Computed values

We ran r²SCAN on 2-MnP4 (P-1) and found that its a-axis lattice constant is 5.102 Å, its unit-cell edge length b is 5.822 Å, its unit cell dimension c is 5.853 Å and its unit-cell parameter α is 107.23 °. As measured, it has a = 5.861, b = 5.104, c = 5.836 Å (diffraction, on the paper's own axes).

When chromium(III) chloride (C2/m, No. 12) is calculated with optB88-vdW, the atomic volume is 22 A^3/atom. In the lab, CrCl3 (P3212) shows a volume of 22.60 Å³/atom (diffraction).

When orthorhombic lithium thiogallate (with r2SCAN cell and atomic positions) is calculated with mTASK, the computed lowest direct bandgap is 5.00 eV. As measured, it has a band gap of 4.15 eV.

We ran GGA-PBEsol on dolomite calcium magnesium carbonate and found that its elastic modulus C33 is 110 GPa, its elastic modulus C44 is 40.2 GPa and its elastic modulus C66 is 65.9 GPa. Experiment gives it a C33 of 115 GPa (Brillouin scattering) and a C44 of 39.8 GPa (dolomite, 298 K).

We ran optB88-vdW on C14 ScFe2 (P63/mmc, No. 194) and found that its a-axis lattice constant is 4.874 Å and its unit cell dimension c is 8.003 Å. When it is measured, a = 4.953, c = 8.093 Å (C14 MgZn2 type, polycrystal, X-ray diffraction).

We ran r2SCAN with independent particles and HSE06's gap, where absorption reaches 1 per μm on La4InSbS9 (P41212, No. 92) (with r2SCAN cell and atomic positions) and found that its computed optical (excitonic) gap is 3.22 eV. When it is measured, the optical gap is 2.07 eV.

We ran BEEF-vdW on tantalum(V) nitride (Cmcm, No. 63) and found that its computed electronic band gap is 1.3 eV.

When CoPt3 (Pm-3m, No. 221) is calculated with LAK, the atomic volume is 15 A^3/atom. Experimentally, it has a volume of 14.06 Å³/atom (diffraction).

When auricupride (Cu3Au) is calculated with HSE06+D3, the incompressibility is 168 GPa. Experimentally, Cu3Au (Pm-3m) has a bulk modulus of 152 GPa.

We ran r²SCAN on LuCo3 (R-3m) and found that its formation energy from the elements is -0.2 eV per atom.

When full-Heusler Ru2MnSi is calculated with PBE+D3, the formation energy from the elements is -0.5 eV per atom.

We ran vdW-DF-cx on EuCd2P2 (P-3m1) and found that its a-axis lattice constant is 4.301 Å and its unit cell dimension c is 6.939 Å. As measured, it has a = 4.324, c = 7.179 Å (powder X-ray diffraction).

When tetragonal iron(II) telluride (P4/nmm, No. 129) is calculated with vdW-DF-cx, the formation energy from the elements is 0.0 eV per atom.

When RuIn3 (P42/mnm, No. 136) is calculated with vdW-DF3-opt2, the computed lowest direct bandgap is 0.55 eV.

When ZrSiO4 (I41/amd) is calculated with HSE06+D3, the incompressibility is 239 GPa. When ZrSiO4 (I41/amd) is measured, the bulk modulus is 223.9 GPa (zircon, 298 K, adiabatic).

When Er211 (Pnma, No. 62) is calculated with r2SCAN0 (remark: 4f moments left out), the Cu spin moment is 0.75 Bohr magnetons.

We ran B3LYP on spinel manganese ferrite (Fd-3m, No. 227) and found that its atomic volume is 11 A^3/atom. In the lab, it shows a volume of 10.96 Å³/atom (diffraction).

When argyrodite-type Ag8SiS6 (Pna21, No. 33) is calculated with AM05 (remark: it relaxed far from the starting structure), the atomic volume is 19 A^3/atom. Experiment gives it a volume of 19.59 Å³/atom (diffraction).

When aluminum molybdate (P21/c, No. 14) is calculated with BLYP, the ε∞ is 3.08.

We ran PBE+U on WOCl4 (I4) and found that its a-axis lattice constant is 9.720 Å and its unit cell dimension c is 3.973 Å. As measured, WOCl4 (I4) has a = 8.463, c = 3.989 Å (tetragonal, X-ray powder diffraction).

We ran revTPSS on cesium dihydrogen phosphate (P21/m, No. 11) and found that its atomic volume is 15 A^3/atom. When it is measured, the volume is 14.67 Å³/atom (diffraction).

When Ag2GeS3 (Cmc21) is calculated with r2SCAN+D4, the formation energy from the elements is -0.3 eV per atom. Experimentally, it has a formation enthalpy of -198 kJ/mol (298 K, EMF).

We ran DD-RSH-CAM on wurtzite beryllium oxide (P63mc, No. 186) (with r2SCAN cell and atomic positions) and found that its computed electronic band gap is 11.7 eV. In the lab, BeO (P63mc) shows a band gap of 10.6 eV (wurtzite).

When orthorhombic bixbyite manganese sesquioxide is calculated with r2SCAN+U, the magnetization M is 1.6 μB per atom.

We ran revTPSS on Cs2Cd3Te4 (Ibam, No. 72) and found that its a-axis lattice constant is 6.730 Å, its unit-cell edge length b is 13.251 Å and its unit cell dimension c is 15.667 Å. In the lab, it shows a = 6.667, b = 13.01, c = 15.39 Å (diffraction, on the paper's own axes).

When diamond-cubic Ge (Fd-3m) (on the r2SCAN structure) is calculated with LC-ωPBE, the computed electronic band gap is 4.7 eV.

We ran BEEF-vdW on LiAlSi2O6 (C2/c) and found that its a-axis lattice constant is 9.647 Å, its unit-cell edge length b is 8.465 Å, its unit cell dimension c is 5.272 Å and its unit cell parameter beta is 110.81 °. Measurements on it find a = 9.474, b = 8.39, c = 5.219 Å (powder, 295 K, X-ray diffraction, on the paper's own axes).

When HoB2 (P6/mmm) is calculated with PET-OMat (a learned potential that was trained on PBE), at its own relaxed structure and not DFT's, the atomic volume is 12 A^3/atom. Measurements on HoB2 (P6/mmm) find a volume of 11.85 Å³/atom (diffraction).

We ran DD-RSH-CAM with spin-orbit coupling on CsYZnSe3 (Cmcm, No. 63) (r2SCAN+rVV10 optimized structure) and found that its computed lowest direct bandgap is 3.70 eV. When CsYZnSe3 (Cmcm) is measured, the band gap is 2.41 eV ((010) face, optical).

When half-Heusler yttrium platinum antimonide (with r2SCAN cell and atomic positions) is calculated with CAM-B3LYP, the computed electronic band gap is 2.9 eV. In the lab, it shows a band gap of 0.16 eV (high-temperature resistivity).

We ran BEEF-vdW on lanthanum copper oxysulfide (P4/nmm, No. 129) and found that its atomic volume is 17 A^3/atom. In experiments on LaCuOS (P4/nmm), the volume is 17.00 Å³/atom (diffraction).

When Ca4Al6WO16 (I-43m) is calculated with revTPSS, the computed electronic band gap is 4.2 eV.